Task: estimate the DFT-PBEsol result for wurtzite AlSb (+1.5% (0001) biaxial strain, out-of-plane dimension fixed).
Answer: mean nearest-neighbour distance 2.694 angstrom, shortest bond length from Al to its first coordination sphere 2.694 angstrom and maximum first-shell bond length around aluminum 2.698 angstrom

Q: What does DFT-r2SCAN give for Nb2O3Se (P3m1) (-1.5% (0001) biaxial strain)?
A: The calculated band gap E_g is 0.00 eV.

Task: estimate the PBE0 result for KLaTi2O6 (Amm2).
Answer: calculated band gap E_g 4.03 eV

In the lab, LaAlO3 (Pm-3m) at ambient pressure shows a volume of 11.08 Å³/atom (diffraction).
Q: What does PBEsol+D3 give for cubic LaAlO3 (Pm-3m) (at 6 GPa)?
A: The V/N is 10.4 A^3/atom.

Q: What does WC give for LiGa3 (Pm-3m)?
A: The calculated band gap E_g is 0.00 eV.

Task: estimate the PBE+D3 result for ZnSnO3 (Pnma).
Answer: V/N 11.5 A^3/atom

Task: estimate the DFT-HSE06 result for a sheet of PbO.
Answer: valence band maximum below the vacuum level 5.39 eV

Task: estimate the DFT-PBEsol result for InGaAlAs3 (Pmm2) (+0.75% uniaxial deformation along [001]).
Answer: calculated lowest direct band-gap energy E_dir 0.431 eV

Experimentally, ZnS (P63mc) has a band gap of 3.85 eV (4H).
Q: What does r2SCAN+rVV10 give for 4H-ZnS (P63mc)?
A: The calculated band gap E_g is 2.70 eV.

Task: estimate the DFT-r2SCAN result for Cd2ZnSe3 (P3m1).
Answer: V/N 26.6 A^3/atom

Task: estimate the PBE+U result for Ba2TiCrO6 (P3m1).
Answer: largest local spin magnetic moment μ_spin 2.610 μ_B

In experiments on Ir (Fm-3m), the shear modulus is 209 GPa (fcc), the Young's modulus is 524 GPa (fcc), the C11 is 580 GPa (fcc, 298 K) and the C12 is 242 GPa (fcc, 298 K).
Q: What does DFT (LDA) give for fcc Ir (Fm-3m)?
A: The density of states within about 0.2 eV of the Fermi energy is 0.886 states/eV per atom, the mean magnitude of the group velocity on the Fermi surface is 8.170 10⁵ m/s, the G_VRH is 241.6 GPa, the E_Hill is 603.8 GPa, the single-crystal elastic constant C11 is 640.4 GPa and the single-crystal elastic constant C12 is 282.2 GPa.

Task: estimate the DFT-r2SCAN result for CaO2 (I4/mmm).
Answer: hole eff. mass (directional harmonic avg.) 2.023 m0

Q: What does DFT-PBE give for CoFe (P-6m2) (uniaxial [0001] strain of +2%, laterally clamped) (remark: doubtful)?
A: The mean nearest-neighbour distance is 2.458 angstrom, the shortest bond length from Fe to its first coordination sphere is 2.458 angstrom and the maximum first-shell bond length around iron is 2.464 angstrom.

Task: estimate the DFT-r2SCAN result for Ta2Se3 (P21/m).
Answer: ΔE_f -0.84 eV per atom

As measured, unstrained TiO2 (anatase, I41/amd) has a smallest direct gap of 3.98 eV (experiment quoted from earlier work).
Q: What does GFN1-xTB (tight binding) give for anatase TiO2 (I41/amd) (+2.4% uniaxial strain along [001], other dimensions held)?
A: The calculated lowest direct band-gap energy E_dir is 1.795 eV.

Task: estimate the DFT-r2SCAN result for K2V2O5F2 (C2/c).
Answer: largest local spin magnetic moment μ_spin 0.000 μ_B

Q: What does PBE+U give for ScAgCrO4 (Imma)?
A: The net magnetic moment μ is 0.29 Bohr magnetons per atom.

Q: What does PBE+D3(BJ) give for WMoSe4 (P-3m1)?
A: The ΔE_f is -0.62 eV per atom.

Q: What does SCAN give for Sr2ZrRuO6 (I4/m)?
A: The density of states within about 0.2 eV of the Fermi energy is 0.738 states/eV per atom and the largest local spin magnetic moment μ_spin is 0.000 μ_B.

Task: estimate the DFT-PBEsol result for zinc-blende HgSe (F-43m) (-2.4% biaxial strain in the (111) plane).
Answer: strain energy 9.100 meV per atom and mean in-plane normal stress in the tension-positive convention -1.976 GPa

Q: What does rigid-ion Morse (force field) give for ZrSiO4 (F-43m) (-1.5% (110) biaxial strain)?
A: The lowest Γ-point phonon frequency excluding acoustic modes (imaginary reported as negative) is -30.79 1/cm.

Task: estimate the PBE+D3(BJ) result for As2Te2ClI (P3m1).
Answer: ρ 5.501 g/cm³, mean nearest-neighbour distance 2.823 angstrom, a 3.952 angstrom, unit cell dimension c 12.66 angstrom and average distance from the As site to its 6 nearest neighbors 2.844 angstrom

Q: What does DFT-r2SCAN give for PdSe (Fm-3m)?
A: The density of states within about 0.2 eV of the Fermi energy is 0.562 states/eV per atom, the mean magnitude of the group velocity on the Fermi surface is 9.523 10⁵ m/s, the G_VRH is 29.95 GPa, the E_Hill is 82.97 GPa, the single-crystal elastic constant C11 is 231.2 GPa and the single-crystal elastic constant C12 is 65.23 GPa.

Q: What does PET-OMat-S (machine-learned potential) give for LaIr3GeSi (P6/mmm)?
A: The ΔE_f is -0.81 eV per atom.

Task: estimate the DFT-PBE result for BiMn2ScO6 (R3) (-2.4% (0001) biaxial strain).
Answer: lattice strain Δd/d_0 of the (0001) planes 2.878 %

Q: What does DFT-PBEsol give for Nb4AlC3 (P63/mmc) (-0.75% uniaxial deformation along [1-100])?
A: The average Poisson strain is 0.192 %.

Task: estimate the revTPSS result for Hf2CN (C2/m) (R-3m ordering).
Answer: density of states within about 0.4 eV of the Fermi energy 0.227 states/eV per atom

Q: What does PET-MAD-S 1.6 (machine-learned potential) give for BaSrTi2O6 (Amm2) (-3% (001) biaxial strain)?
A: The V/N is 12.7 A^3/atom.

Task: estimate the DFT-PBE result for In2GaAl3P6 (Cm).
Answer: electron band mass 0.18 m0

Q: What does PBE+rVV10L give for Ag2Cu2PF (P4mm) (pressurized to 20 GPa)?
A: The density of states within about 0.2 eV of the Fermi energy is 0.249 states/eV per atom.

Task: estimate the DFT-PBE result for Zr3Si3N8 (Imm2).
Answer: hole eff. mass (directional harmonic avg.) 0.654 m0